With r2SCAN, we obtain for Sc4As3P in Pm-3m a volume per atom of 20.2 Å³ per atom.
With MACE-MPA-0 (machine-learned potential), we obtain for Al5Ni4Ta in P4/mmm (under biaxial strain of +1% in the (001) plane) a volume per atom of 13.0 Å³ per atom.
Calculations on Co2Mo3Ru3 in Pmm2 with PBEsol yield a volume per atom of 13.4 Å³ per atom.
Calculations on FeOSe in P2_1/c (at 15 GPa) with PET-OMat-S (machine-learned potential) yield a volume per atom of 13.6 Å³ per atom.
With r2SCAN, we obtain for CaIn2Te4 in I422 (under biaxial strain of -1.5% in the (001) plane) a volume per atom of 33.8 Å³ per atom.
With SOGGA, we obtain for sodium trichlorostannate in Pm a volume per atom of 31.9 Å³ per atom.
With r2SCAN+rVV10, we obtain for VCu in Pm-3m a volume per atom of 12.6 Å³ per atom.
With LDA, we obtain for Mo2PtRh in Cmmm a volume per atom of 14.4 Å³ per atom.
Calculations on Bi2In5P2Sb in C2 with GAM yield a volume per atom of 34.8 Å³ per atom.
With PBEsol, we obtain for Cu3Ni3Ru in I4mm a volume per atom of 11.3 Å³ per atom.
Calculations on CoPd3 in R-3m (at 5 GPa) with PET-OMat-S (machine-learned potential) yield a volume per atom of 14.0 Å³ per atom.
Calculations on GeSn3W2 in Cm with PBEsol yield a volume per atom of 18.1 Å³ per atom.
With PBEsol, we obtain for AgRu in R-3m a volume per atom of 14.8 Å³ per atom.
With r2SCAN, we obtain for Be2Ge in Fm-3m a volume per atom of 12.8 Å³ per atom.
With PBEsol, we obtain for F6MnMo in P6_3/mmc a volume per atom of 13.9 Å³ per atom.
With rev-vdW-DF2, we obtain for Se3TeTi2 in P3m1 a volume per atom of 23.3 Å³ per atom.
As measured, ScF3 (Pm-3m) has a volume of 16.15 Å³/atom (300 K, diffraction). With r2SCAN, we obtain for scandium(III) fluoride in P6_3/mmc a volume per atom of 9.9 Å³ per atom.
Calculations on Al5Rh2Ti in Cm with PET-MAD-S 1.6 (machine-learned potential) yield a volume per atom of 15.0 Å³ per atom.
With PBEsol, we obtain for AgCu4Pd in F-43m a volume per atom of 12.9 Å³ per atom.
With PBEsol, we obtain for As5La6P in C2/m a volume per atom of 28.2 Å³ per atom.
With PET-MAD-S 1.6 (machine-learned potential), we obtain for S2Sb2Sn2Te3 in Cm a volume per atom of 31.9 Å³ per atom.
With HSE03, we obtain for Bi2Sc2SeTe in P4mm (under biaxial strain of +1% in the (100) plane) a volume per atom of 26.3 Å³ per atom.
Calculations on copper germanium sulphide in Cm (Imm2 ordering) with r2SCAN yield a volume per atom of 18.3 Å³ per atom.
With PET-MAD-S 1.6 (machine-learned potential), we obtain for As3Ca2CsMg2 in Pmmm a volume per atom of 31.5 Å³ per atom.